Computed values

| Compound | Space group | Case | Theory | Remark | Result | experiment |
|---|---|---|---|---|---|---|
| Ca3MgSi2 | Pmn2_1 | - | r2SCAN+rVV10 | - | net spin moment 0.0 μB/atom | - |
| FHfN | R-3m | - | r2SCAN+rVV10 | - | theoretical band-gap energy 3.1 eV | - |
| BaSe5Si2 | Pnma | - | r2SCAN+rVV10 | - | mean atomic volume 26 Å³ per atom | - |
| KCu4Se3 | P4/mmm | - | r2SCAN+rVV10 | - | plasma energy (minimum over polarisation directions) 1.32 eV; α_sol (flat surface) 71 %; localized surface plasmon resonance quality factor −ε_1/ε_2 at 633 nm 0.00; reflectivity at 633 nm 19 % | - |
| thallium indium disulfide | I-42d | - | r2SCAN | - | theoretical band-gap energy 2.4 eV | TlInS2 (monoclinic layered, C2/c): band gap 2.23 eV (300 K, optical measurements) |
| Pd2MnIn | Fm-3m | - | r2SCAN | - | net transport spin polarization along the majority-spin direction 21 %; minimum plasma frequency over all directions 7.35 eV; maximum plasma frequency over all directions 7.35 eV; ρλ 8.5 10⁻¹⁶ Ω m²; minimum ρλ over the transport axes 8.5 10⁻¹⁶ Ω m²; ρλ along the worst axis 8.5 10⁻¹⁶ Ω m² | - |
| Ca3CuN4Zr2 | R3m | - | r2SCAN+rVV10 | - | hyperbolic bandwidth 0.21 eV; CIELAB chroma 9; perceptual lightness L* 55; CIELAB a* -6; CIELAB yellow-blue coordinate b* -7; plasma energy (minimum over polarisation directions) 1.45 eV | - |
| CaIn4Mg | P4/mmm | - | r2SCAN, for the best-conducting or the mean polarisation | - | lowest plasmon resonance energy (max-conductivity or avg. polarization) 11.61 eV | - |
| BaK2SiTe4 | I-42m | - | HSE06 | - | theoretical lowest direct bandgap 1.81 eV | - |
| B2Co5Mg2Si | P4/mbm | - | r2SCAN | - | mean atomic volume 10 Å³ per atom | - |
| BiNi2SnTh2 | P-4m2 | - | r2SCAN | - | mean atomic volume 24 Å³ per atom | - |
| ZrTi2Tc2 | I4/mmm | - | LDA | - | E_form -0.4 eV/atom | - |
| BaNiS2 | P4/nmm | - | r2SCAN+rVV10 | - | ρ 4.93 g/cm^3; E_hull (compound itself excluded from the hull) 18 meV per atom; E_coh per atom 4.78 eV/atom; total DOS at the Fermi energy 0.26 per eV per atom | density 4.94 g/cm³ (tetragonal, single crystal, directly measured density) |
| CPV3 | Cmcm | - | r2SCAN | - | net spin moment 0.0 μB/atom | - |
| C16 Zr2Ni | I4/mcm | - | r2SCAN | - | r2SCAN square-wire resistivity ρ (w = 8 nm, T = 300 K) 92.3 μΩ cm | - |
| sodium bichromate | C2/m | - | r2SCAN | - | E_form -2.0 eV/atom | Na2Cr2O7 (P-1): formation enthalpy -1.8643 eV/atom (298 K) |
| CaNd3ON3 | P4/mmm | - | PBE | - | E_form -1.7 eV/atom | - |
| CaO6SrZr2 | P2_1/m | - | GW (G0W0 from r2SCAN) | - | theoretical band-gap energy 6.0 eV | - |
| BNaSe3 | Cc | - | r2SCAN+rVV10 | - | theoretical lowest direct bandgap 1.56 eV | - |
| CI2Lu2 | P-3m1 | - | HSE06 | - | theoretical lowest direct bandgap 1.79 eV | - |
| chalcopyrite cadmium silicon phosphide | - | - | r2SCAN+rVV10 | - | theoretical Kane energy at the minimum direct band gap 0.00 eV | - |
| pyrite-type platinum dibismuthide | - | - | r2SCAN | - | E_form -0.3 eV/atom | - |
| disodium tellurate | C2/m | - | r2SCAN | - | net spin moment 0.0 μB/atom | - |
| AgCs2I5 | Pm | - | HSE06 | - | theoretical band-gap energy 1.9 eV | - |
| AsRuTi6 | Pm-3 | - | r2SCAN | - | E_form -0.4 eV/atom | - |
| NaNbTe2 | P6_3/mmc | gap: HSE06, wavelength: 1064, thickness: 500 | an independent-particle absorption spectrum (r2SCAN+rVV10, shifted to HSE06's gap) | - | theoretical absorption onset relative to the band gap 0.34 eV; variation of the optical absorption onset with polarisation 0.44 eV | - |
| F2HMgRb | P4/mmm | - | G0W0 with the Bethe-Salpeter equation (from r2SCAN) | estimated for the indirect exciton, with the direct one at 8.10 eV | theoretical optical energy gap from BSE on top of G0W0 7.99 eV | - |
| Ca2GePd2 | Fdd2 | - | r2SCAN | - | hyperbolic bandwidth 0.00 eV; CIELAB chroma 8; perceptual lightness L* 78; CIELAB a* 2; CIELAB yellow-blue coordinate b* 7; plasma energy (minimum over polarisation directions) 1.08 eV | - |
| MnP-type ruthenium monophosphide | - | - | r2SCAN | - | net spin moment 0.0 μB/atom | - |
| Nb4Re2RuW | I4/mmm | - | r2SCAN | - | ρ 13.14 g/cm^3; E_hull (compound itself excluded from the hull) -2 meV per atom; E_coh per atom 7.17 eV/atom; total DOS at the Fermi energy 0.30 per eV per atom | - |
| tin ditelluride | P-3m1 | - | r2SCAN | - | mean atomic volume 34 Å³ per atom | - |
| Ge2SiH | P-3 | - | r2SCAN+rVV10 | - | mean atomic volume 18 Å³ per atom | - |